Na$_{2}$O$_{3}$S (P$\bar{3}$) by r2SCAN meta-GGA => net magnetic moment 0.00 μB/atom
Ag$_{2}$F$_{4}$Hg (Pbam) by r²SCAN+rVV10 => density 7.94 g/cm³, cohesive energy 2.86 eV/atom, states at Fermi level 0.042 per eV per atom
Zn2TiO4 (Imma) by HSE06 hybrid DFT => computed band gap 3.27 eV; vs measured: Zn2TiO4 (cubic inverse spinel, Fd-3m): optical gap 3.44 eV (direct Tauc plot, phase assigned within multiphase powder, diffuse reflectance Tauc plot)
Be$_{3}$F$_{10}$K$_{2}$Li$_{2}$ (P2/c) by r²SCAN+rVV10 (remark: without LO-TO splitting) => highest zone-center phonon frequency 980 cm-1
AcGaO (P2$_{1}$/m) by r2SCAN meta-GGA => density 7.32 g/cm³, energy above competing phases 45 meV/atom, cohesive energy 5.31 eV/atom, states at Fermi level 0.23 per eV per atom
I$_{5}$LiZn (Cm) by r²SCAN, of the electrons alone => refractive index 1.971
TlSnF3 (R3m) by G0W0@r²SCAN (with r²SCAN's spin-orbit coupling added) => computed least direct gap by G0W0 with spin-orbit coupling 4.68 eV, computed excess of the least direct gap over the band gap by G0W0 with spin-orbit coupling 0.21 eV
Al$_{4}$LiRu$_{3}$ (P4/mmm) by r2SCAN meta-GGA => volume 13.7 Å³/atom
anti-Th3P4-type La$_{4}$Sb$_{3}$ by DFT (PBEsol) => mean linear thermal expansion at 300 K in the full quasi-harmonic approximation by PBEsol 11.5 10⁻⁶/K, share of the other modes' expansion at 300 K that stiffening modes cancel, by PBEsol 0.0 %, mismatch with 8 × 10⁻⁶/K of the mean linear thermal expansion from 300 to 1000 K by PBEsol 3.4 10⁻⁶/K
RbTlCl2 (P4/mmm) by r²SCAN+rVV10 => density 4.48 g/cm³, energy above competing phases 19 meV/atom, cohesive energy 3.18 eV/atom
O$_{5}$Sr$_{2}$U (P2$_{1}$/c) by HSE06 hybrid DFT => computed least direct gap 4.12 eV
RbInH2 (Cmcm) by r2SCAN meta-GGA => formation energy -0.24 eV/atom
AgBr$_{2}$Li (R$\bar{3}$m) by r2SCAN meta-GGA => density 5.03 g/cm³, energy above competing phases 20 meV/atom, cohesive energy 2.86 eV/atom
CsNaHfO3 (I4mm) by r2SCAN meta-GGA => formation energy -2.69 eV/atom
Sb$_{4}$SeTe$_{2}$ (R$\bar{3}$m) by HSE06 hybrid DFT => computed band gap 0.00 eV
CdF$_{3}$Li (R3c) by r2SCAN meta-GGA => net magnetic moment 0.00 μB/atom
AlPtZn (F$\bar{4}$3m) by phonons alone in PBEsol, at 300 K => mean free path of electrons at 300 K 12.5 nm
TmNi2Pb (Fm-3m) by a learned potential, on a structure that the potential relaxed and DFT didn't => volume by a learned potential, on a structure that it relaxed and DFT didn't 16.70 Å³ per atom, formation energy by a learned potential, on a structure that it relaxed and DFT didn't -0.351 eV per atom, energy above rivals by a learned potential, on a structure that it relaxed and DFT didn't 57 meV per atom
Ca$_{5}$O$_{18}$Ti$_{6}$Zn (P3) by r2SCAN meta-GGA => density 4.17 g/cm³, energy above competing phases 32 meV/atom, cohesive energy 6.32 eV/atom
AsNb$_{2}$Sc (Cmcm) by PBEsol with the coupling to phonons => Sommerfeld coefficient γ 7.61 mJ/(mol K²)
AuCsRb (Cmcm) by r2SCAN meta-GGA => volume 63.1 Å³/atom
Hg$_{2}$Sn$_{2}$Sr (I4/mmm) by r2SCAN meta-GGA => net magnetic moment 0.00 μB/atom
Na$_{2}$SiTe$_{3}$ (P$\bar{1}$) by G0W0@r²SCAN (with r²SCAN's spin-orbit coupling added) => computed least direct gap by G0W0 with spin-orbit coupling 2.26 eV, computed excess of the least direct gap over the band gap by G0W0 with spin-orbit coupling 0.14 eV
rock-salt NTh (Fm$\bar{3}$m) by r²SCAN+rVV10 => volume 17.1 Å³/atom; vs measured: volume 17.07 Å³/atom (diffraction)
KAsF6 (P3m1) by HSE06, on the structure from r²SCAN+rVV10, of the electrons alone, at long wavelengths => refractive index in HSE06 1.350, birefringence in HSE06 0.001
BCMg$_{2}$ (P6$_{3}$/mmc) by r²SCAN+rVV10 => formation energy 0.05 eV/atom
BiISr (P4/nmm), wavelength: 633, thickness: 10 by PBE, for the best-conducting or the mean polarisation => energy of the lowest plasmon for the best-conducting or the mean polarisation 2.33 eV
YAgHg (P-6m2) by r²SCAN+rVV10, from the Fermi surface => mean plasma frequency 4.30 eV
AsTe$_{2}$Zr$_{2}$ (R$\bar{3}$m) by rev-vdW-DF2 => volume 25.7 Å³/atom
LuN$_{2}$Ta (P$\bar{6}$m2) by r2SCAN meta-GGA => formation energy -1.65 eV/atom
In$_{2}$Li$_{2}$Mg (R$\bar{3}$m) by r2SCAN meta-GGA => computed band gap 0.00 eV
LuNaSe$_{2}$ (R$\bar{3}$m) by r²SCAN+rVV10 => density 6.12 g/cm³, energy above competing phases -156 meV/atom, cohesive energy 4.71 eV/atom